Simulation summary

BiReO4 (space group C2/c)
functional: r²SCAN
largest local moment: 0.57 Bohr magnetons
Js: 0.00 T
absolute value of the spin polarization at EF: 0.00 %
energy by which FM order is favored over the best competing order: -34 meV per magnetic atom

Zr₂VAl₃ (space group P4/mmm, tetragonal)
functional: r²SCAN
largest local moment: 2.17 Bohr magnetons
Js: 0.00 T
absolute value of the spin polarization at EF: 0.00 %
energy by which FM order is favored over the best competing order: -194 meV per magnetic atom

Ta₃V₁₄S₃₂ (space group P3m1, trigonal)
functional: r²SCAN
remark: the magnetic order is undecided
largest local moment: 1.79 Bohr magnetons
Js: 0.00 T
absolute value of the spin polarization at EF: 0.00 %
energy by which FM order is favored over the best competing order: -3 meV per magnetic atom

alpha-sodium ferrite (space group R3̄m, rhombohedral)
functional: PBE0
largest local moment: 4.06 Bohr magnetons
Js: 1.38 T
experimental value: saturation moment per atom 1.25 μB (in a saturating field, pulsed-field magnetization to 25 T); NaFeO2 (β, Pna21): ordered moment 4.2 μB (for Fe, 290 K)

Ni₉ZnGa₂ (space group P4/mmm, tetragonal)
functional: r²SCAN
largest local moment: 0.51 Bohr magnetons
Js: 0.30 T
absolute value of the spin polarization at EF: 58 %
energy by which FM order is favored over the best competing order: 22 meV per magnetic atom

Mg₈TiHg₇ (space group R3m, rhombohedral)
functional: r²SCAN
remark: the magnetic order is undecided
largest local moment: 1.13 Bohr magnetons
Js: 0.00 T
absolute value of the spin polarization at EF: 0.00 %
energy by which FM order is favored over the best competing order: 0.0 meV per magnetic atom

Mn₆Fe₄Ge₅Si (space group P1, triclinic)
functional: r²SCAN
largest local moment: 3.41 Bohr magnetons
Js: 1.53 T
absolute value of the spin polarization at EF: 30 %
energy by which FM order is favored over the best competing order: 12 meV per magnetic atom

HgIn15O24 (space group P2/c)
functional: r²SCAN
remark: the magnetic order is undecided
largest local moment: 0.22 Bohr magnetons
Js: 0.02 T
energy by which FM order is favored over the best competing order: 0.0 meV per magnetic atom

Ba2Sr4NiCoFeMo3O18 (space group P3)
functional: r²SCAN
largest local moment: 3.73 Bohr magnetons
Js: 0.16 T
absolute value of the spin polarization at EF: 100 %
energy by which FM order is favored over the best competing order: -20 meV per magnetic atom

BaLa2Sc2Si2S (space group P4/nmm)
functional: r²SCAN
remark: the magnetic order is undecided
largest local moment: 0.28 Bohr magnetons
Js: 0.08 T
absolute value of the spin polarization at EF: 55 %
energy by which FM order is favored over the best competing order: 0.0 meV per magnetic atom

CuMo₃Te₆ (space group P3m1, trigonal)
functional: r2SCAN+rVV10
remark: the magnetic order is undecided
largest local moment: 0.30 Bohr magnetons
Js: 0.02 T
absolute value of the spin polarization at EF: 5 %

MgIr₃O₆ (space group P2₁, monoclinic)
functional: r²SCAN
largest local moment: 0.24 Bohr magnetons
Js: 0.00 T
energy by which FM order is favored over the best competing order: -5 meV per magnetic atom